## tetragonal MoO$_{2}$, +0.75% biaxial strain in the (110) plane
r2SCAN meta-GGA results
a-axis length: 4.644 Å
cell parameter along the c axis: 3.213 Å
calculated density: 6.135 g/cm3
mean NN distance: 2.005 Å
minimum distance from Mo to its nearest neighbors: 1.994 Å
maximum distance from Mo to its first-shell neighbors: 2.058 Å
experiment: unstrained MoO2 (P42/mnm): a = 4.847, c = 2.814 Å (diffraction); unstrained MoO2 (monoclinic (distorted rutile), P21/c): density = 6.5 g/cm³

## Sn$_{5}$Co$_{2}$Y$_{4}$ (space group C2/m), -0.5% biaxial strain in the (010) plane
r2SCAN meta-GGA results
a-axis length: 13.74 Å
lattice parameter b: 4.442 Å
cell parameter along the c axis: 10.52 Å
calculated density: 6.993 g/cm3
mean NN distance: 2.741 Å
minimum distance from Y to its nearest neighbors: 3.049 Å

## Fe$_{2}$YGeP (space group I4mm)
r2SCAN meta-GGA results
a-axis length: 3.901 Å
cell parameter along the c axis: 9.649 Å
calculated density: 6.881 g/cm3
mean NN distance: 2.375 Å
minimum distance from Y to its nearest neighbors: 3.017 Å
maximum distance from Y to its first-shell neighbors: 3.901 Å

## InPt$_{5}$Ge (space group P4/mmm), -1.5% biaxial strain in the (001) plane
r2SCAN meta-GGA results
a-axis length: 3.931 Å
cell parameter along the c axis: 7.312 Å
calculated density: 17.09 g/cm3
mean NN distance: 2.587 Å
minimum distance from In to its nearest neighbors: 2.780 Å
maximum distance from In to its first-shell neighbors: 2.873 Å

## TiWS2Se2 (space group P-3m1), -0.5% biaxial strain in the (0001) plane
r²SCAN+D3(BJ) results
a-axis length: 3.291 Å
cell parameter along the c axis: 25.15 Å
calculated density: 6.388 g/cm3
mean NN distance: 2.451 Å
minimum distance from Ti to its nearest neighbors: 2.395 Å
maximum distance from Ti to its first-shell neighbors: 2.542 Å

## InZr$_{3}$N$_{2}$ (space group P6$_{3}$/mmc), at 4 GPa
r2SCAN meta-GGA results
a-axis length: 3.234 Å
cell parameter along the c axis: 20.23 Å
calculated density: 7.548 g/cm3
mean NN distance: 2.409 Å
minimum distance from Zr to its nearest neighbors: 2.273 Å
maximum distance from Zr to its first-shell neighbors: 2.279 Å

## PbO$_{2}$ (space group Pnma)
r2SCAN meta-GGA results
a-axis length: 8.099 Å
lattice parameter b: 3.522 Å
cell parameter along the c axis: 5.643 Å
calculated density: 9.871 g/cm3
mean NN distance: 2.216 Å
experiment: PbO2 (plattnerite, P42/mnm): density = 9.375 g/cm³ (given as specific gravity)

## Ag2Co2PtAl5 (space group C2/m)
DFT (PBEsol) results
remark: doubtful
a-axis length: 13.11 Å

## Sc3YN2 (space group P63/mmc), at 4 GPa
r2SCAN meta-GGA results
a-axis length: 3.209 Å
cell parameter along the c axis: 21.88 Å
calculated density: 4.285 g/cm3
mean NN distance: 2.375 Å
minimum distance from Sc to its nearest neighbors: 2.191 Å
maximum distance from Sc to its first-shell neighbors: 2.277 Å

## VFeSc$_{2}$O$_{6}$ (space group R3), -0.8% biaxial strain in the (0001) plane
r2SCAN meta-GGA results
a-axis length: 5.154 Å

## Si$_{2}$CSn (space group Pmm2), at 3 GPa
r2SCAN meta-GGA results
remark: doubtful
a-axis length: 4.052 Å
cell parameter along the c axis: 7.214 Å
minimum distance from C to its nearest neighbors: 1.933 Å
volume strain ε$_{V}$: -5.735 %

## IBr3 (space group P-1), at 3 GPa
HSE06+D3 results
a-axis length: 5.424 Å
lattice parameter b: 5.799 Å
cell parameter along the c axis: 8.395 Å
calculated density: 5.045 g/cm3
mean NN distance: 2.586 Å
minimum distance from I to its nearest neighbors: 2.496 Å

## 1T-VS$_{2}$
r²SCAN+D3(BJ) results
a-axis length: 3.176 Å
cell parameter along the c axis: 5.778 Å
calculated density: 3.785 g/cm3
mean NN distance: 2.335 Å
minimum distance from S to its nearest neighbors: 2.335 Å
maximum distance from S to its first-shell neighbors: 2.335 Å
experiment: a = 3.22, c = 5.75 Å

## WV$_{2}$Si$_{6}$ (space group C222), -1% uniaxial strain along [001]
r2SCAN meta-GGA results
a-axis length: 4.590 Å
lattice parameter b: 7.923 Å
cell parameter along the c axis: 6.304 Å
calculated density: 6.580 g/cm3
mean NN distance: 2.458 Å
minimum distance from W to its nearest neighbors: 2.533 Å

## In$_{6}$Rh$_{4}$Sc$_{3}$Zr$_{3}$ (space group Amm2), at 4 GPa
r2SCAN meta-GGA results
a-axis length: 6.560 Å
lattice parameter b: 12.77 Å
cell parameter along the c axis: 7.372 Å
calculated density: 8.116 g/cm3
mean NN distance: 2.801 Å
minimum distance from Sc to its nearest neighbors: 2.745 Å

## Cu$_{5}$Ag$_{4}$ (space group I4/mmm)
r2SCAN meta-GGA results
a-axis length: 2.912 Å
cell parameter along the c axis: 29.92 Å
calculated density: 9.808 g/cm3
mean NN distance: 2.607 Å

## ZrSeTe (space group C2/m)
r²SCAN+D3(BJ) results
a-axis length: 14.48 Å
lattice parameter b: 3.890 Å
cell parameter along the c axis: 6.729 Å
calculated density: 5.792 g/cm3
mean NN distance: 2.754 Å
lattice angle β of the conventional cell: 115.7 °

## CsCl-type InRh (space group Pm$\bar{3}$m)
r2SCAN meta-GGA results
a-axis length: 3.209 Å
calculated density: 10.94 g/cm3
mean NN distance: 2.779 Å
minimum distance from Rh to its nearest neighbors: 2.779 Å
maximum distance from Rh to its first-shell neighbors: 2.779 Å
experiment: a = 3.196 Å (diffraction)

## Nb$_{3}$Ge$_{2}$ (space group P4/mbm)
r2SCAN meta-GGA results
a-axis length: 6.848 Å
cell parameter along the c axis: 3.562 Å
calculated density: 8.429 g/cm3
mean NN distance: 2.613 Å

## Sb$_{3}$Se$_{4}$ (space group R$\bar{3}$m)
r²SCAN+D3(BJ) results
a-axis length: 4.197 Å
cell parameter along the c axis: 37.11 Å
calculated density: 5.995 g/cm3
mean NN distance: 2.838 Å
minimum distance from Sb to its nearest neighbors: 2.789 Å
maximum distance from Sb to its first-shell neighbors: 3.057 Å

## AlCr$_{6}$P (space group Pm$\bar{3}$)
r2SCAN meta-GGA results
a-axis length: 4.493 Å
calculated density: 6.774 g/cm3
mean NN distance: 2.261 Å

## Bi$_{5}$SbS$_{4}$Te$_{5}$ (space group P3m1), -1% biaxial strain in the (0001) plane
HSE06+D3 results
a-axis length: 4.150 Å
cell parameter along the c axis: 30.34 Å
calculated density: 7.092 g/cm3
mean NN distance: 2.906 Å
minimum distance from Te to its nearest neighbors: 2.945 Å
maximum distance from Te to its first-shell neighbors: 3.225 Å

## Sr2MnO3 (space group C2/c), -1% biaxial strain in the (001) plane
r2SCAN meta-GGA results
remark: not the ground state
a-axis length: 5.591 Å
lattice parameter b: 10.98 Å
cell parameter along the c axis: 12.12 Å
calculated density: 4.980 g/cm3
mean NN distance: 2.151 Å
minimum distance from Sr to its nearest neighbors: 2.439 Å

## Zn$_{3}$Ni$_{2}$Nb (space group P4/mmm)
r2SCAN meta-GGA results
a-axis length: 2.822 Å
cell parameter along the c axis: 9.792 Å
calculated density: 8.654 g/cm3
mean NN distance: 2.528 Å